{"formula": "CrIr2Pd", "sg": "R-3m", "xc": "PET-OMat-S (machine-learned potential)", "mean atomic volume [Å³/atom]": 14.1}
{"formula": "MoNiSi", "sg": "Pnma", "xc": "DFT-PBEsol", "mean atomic volume [Å³/atom]": 12.4}
{"formula": "Mg4PdAu2", "sg": "R-3m", "xc": "PET-OMAD-S (machine-learned potential)", "mean atomic volume [Å³/atom]": 18.4}
{"formula": "Rb2KCu3AsP", "sg": "R3m", "xc": "PET-OMAD-S (machine-learned potential)", "mean atomic volume [Å³/atom]": 25.2}
{"formula": "AgAsO3", "sg": "C2/m", "xc": "DFT (LDA)", "mean atomic volume [Å³/atom]": 11.9, "measured": "AgAsO3 (Pca21): volume = 13.57 Å³/atom (diffraction)"}
{"formula": "PdPt3Ni4Ge2Ti2", "sg": "I4mm", "xc": "DFT-r2SCAN", "mean atomic volume [Å³/atom]": 14.0}
{"formula": "BaIr2As2", "sg": "I4/mmm", "xc": "DFT-r2SCAN", "mean atomic volume [Å³/atom]": 21.5}
{"formula": "RhNi2Pt2", "sg": "C2/m", "xc": "DFT-r2SCAN", "mean atomic volume [Å³/atom]": 13.4}
{"formula": "Zn3TlInSe6", "sg": "R3", "xc": "PET-OMat-S+D3(BJ) (machine-learned potential)", "mean atomic volume [Å³/atom]": 25.5}
{"formula": "InGa3Al8As12", "sg": "Cm", "xc": "PET-OMAD-S (machine-learned potential)", "mean atomic volume [Å³/atom]": 23.3}
{"formula": "CaScBi2", "sg": "R-3m", "xc": "SevenNet-l3i5 (machine-learned potential)", "mean atomic volume [Å³/atom]": 31.0}
{"formula": "D019 WIr3", "xc": "DFT-PBEsol", "mean atomic volume [Å³/atom]": 14.3, "measured": "volume = 14.35 Å³/atom (diffraction)"}
{"formula": "Y2Sc2GeBiTe2", "sg": "P2/m", "xc": "PET-MAD-S 1.6 (machine-learned potential)", "mean atomic volume [Å³/atom]": 27.3}
{"formula": "Li6Ba4TaNbN8", "sg": "C2", "xc": "DFT-r2SCAN", "mean atomic volume [Å³/atom]": 15.4}
{"formula": "MnIrSi2", "sg": "C2/m", "xc": "MACE-MPA-0 (machine-learned potential)", "mean atomic volume [Å³/atom]": 11.9}
{"formula": "ZnCu2Al2Te6", "sg": "P1", "xc": "DFT-r2SCAN", "mean atomic volume [Å³/atom]": 28.8}
{"formula": "YRuSn2", "sg": "Cmcm", "xc": "PET-OMat-S (machine-learned potential)", "mean atomic volume [Å³/atom]": 22.0}
{"formula": "Ba3SrZn8Al2Sn6", "sg": "Fmm2", "xc": "DFT-HSE06", "mean atomic volume [Å³/atom]": 24.6}
{"formula": "Ti2N", "sg": "P-31m", "xc": "r2SCAN+D3(BJ)", "mean atomic volume [Å³/atom]": 12.0, "measured": "Ti2N (I41/amd): volume = 12.58 Å³/atom (diffraction)"}
{"formula": "MgTa2O6", "sg": "C2/m", "xc": "rSCAN", "mean atomic volume [Å³/atom]": 12.3, "measured": "MgTa2O6 (P42/mnm): volume = 11.38 Å³/atom (diffraction)"}
{"formula": "V3C", "sg": "Pmmn", "xc": "DFT-r2SCAN", "mean atomic volume [Å³/atom]": 11.5}
{"formula": "Ir4Rh3", "sg": "I4/mmm", "xc": "MACE-MPA-0 (machine-learned potential)", "mean atomic volume [Å³/atom]": 14.3}
{"formula": "KCl2", "sg": "C2/m", "xc": "DFT-PBEsol", "mean atomic volume [Å³/atom]": 30.7}
{"formula": "Rb2In2As2O", "sg": "C2/m", "xc": "DFT-r2SCAN", "mean atomic volume [Å³/atom]": 27.8}